According to PBEsol, SiGe5N8 (space group Pm) (-0.75% uniaxial strain along [001]) has a volume per atom of 12.0 Å^3/atom. At the PBE level, TiNbTa2Si8 (space group C222, orthorhombic) shows a volume per atom of 14.6 Å^3/atom. According to LDA, tetragonal indium(II) telluride has a volume per atom of 29.6 Å^3/atom. In experiments on InTe (Fm-3m), the volume is 29.22 Å³/atom (diffraction). At the BLYP level, L10 iron platinum shows a magnetization M of 1.61 μB per atom. In experiments on it, the net moment is 1.7 μB/atom. At the PET-OMAD-S (machine-learned potential) level, GeSc2Te4 (space group Cmme, orthorhombic) shows a volume per atom of 27.9 Å^3/atom. According to r²SCAN, Pt3PdGe2Si2 (space group Pm) (+1.6% uniaxial strain along [001], other dimensions held) has an electronic density of states near the Fermi level (within about 0.2 eV) of 0.247 states/eV per atom, an E_strained − E_unstrained of 2.930 meV per atom and an axial stress under uniaxial loading (tensile positive) of 3.796 GPa. According to PBE, LiTaF3 (space group P63/mmc) has an electronic density of states near the Fermi level (within about 0.2 eV) of 0.916 states/eV per atom. At the PBE+D3(BJ) level, ceria (ceric oxide) (space group Fm-3m, cubic) (uniaxial strain ε = -2% along [110]) shows a computed minimum direct band gap of 2.169 eV. In experiments on unstrained CeO2 (cubic fluorite, Fm-3m), the smallest direct gap is 3.27 eV (powder, UV-vis absorption).